DFT results

* NaO2Cl [C2/c, #15]: GAM average high-frequency dielectric constant 2.579, n_avg (long-wavelength limit, mean over directions) 1.606
* In2Si2O7 (indium pyrosilicate) [C2/m, #12]: HSE cell volume per atom 12.0 Å^3/atom [measured: volume 11.89 Å³/atom (300 K, diffraction)]
* Ti3Si5 [P-62m, #189], using the Sc3Si5 cell parameters: vdW-DF-C09 electronic density of states near the Fermi level (within about 0.2 eV) 0.772 states/eV per atom
* ZnAlAsSe [R3m, #160]: DFT-LDA effective mass of electrons 0.10 m_e
* SrPdPt2O6 [Cmmm, #65], (100) in-plane biaxial strain of +4.5%: SevenNet-0 (machine-learned potential) cell volume per atom 13.5 Å^3/atom
* Nowotny–Juza LiMgAs: PBEsol on HSE06 bands+SOC one-third of the trace of the electron mobility tensor at 300 K 232.9 cm²/Vs, orientation-averaged mobility of holes at 300 K 70.03 cm²/Vs
* Hg2Zn4TeSSe4 [C2, #5], strained +2.4% in shear between [100] and [010]: Stillinger-Weber (force field) softest optical mode frequency at q = 0 (negative if unstable) 63.14 cm⁻¹
* In2PbBr6 [R3, #146]: r2SCAN+D3(BJ) softest optical mode frequency at q = 0 (negative if unstable) 25.13 cm⁻¹
* SrSO4 (strontium sulphate) [I4_1/amd, #141]: r²SCAN softest optical mode frequency at q = 0 (negative if unstable) 82.55 cm⁻¹, orientation-averaged phonon thermal conductivity at 300 K 6.501 W/m·K, 300 K lattice thermal conductivity (LTC) transverse to the c axis 4.890 W/m·K, c-axis lattice thermal conductivity at 300 K 9.724 W/m·K, direction-averaged lattice contribution to the thermal conductivity at 300 K with every element isotopically pure 6.602 W/m·K [measured: SrSO4 (celestite, Pnma): thermal conductivity 1.88 W/(m K) (single crystal, 273 K, crystal orientation unknown)]
* PtPd2Ga [P4/mmm, #123]: GGA-PBEsol bulk modulus 209 GPa
* AlNbO4 (aluminium niobate) [F-43m, #216]: AM05 cell volume per atom 23.7 Å^3/atom
* ordered Hf2In0.5Al0.5 [P-6m2, #187]: DFT-LDA softest optical mode frequency at q = 0 (negative if unstable) 57.11 cm⁻¹
* SiP (silicon monophosphide) [R3m, #160]: DFT-LDA (remark: doubtful: it includes the strain energy of another functional's geometry) formation energy from the elements -0.13 eV per atom [measured: SiP (Cmc21): formation enthalpy -61.9 kJ/mol (298 K)]
* InGa2AlSbP3 [Pm]: HSE (remark: doubtful: it includes the strain energy of another functional's geometry) E_mix (ref. Ga3AlSbP3 and In3AlSbP3, both Pm) -8.011 meV/atom
* NiTeSe4 [P-1, #2], using the PtTeSe4 cell parameters: rVV10 electronic density of states near the Fermi level (within about 0.2 eV) 0.522 states/eV per atom
* Sn2SSeTe2 [C2, #5]: GGA-PBEsol formation energy from the elements -0.18 eV per atom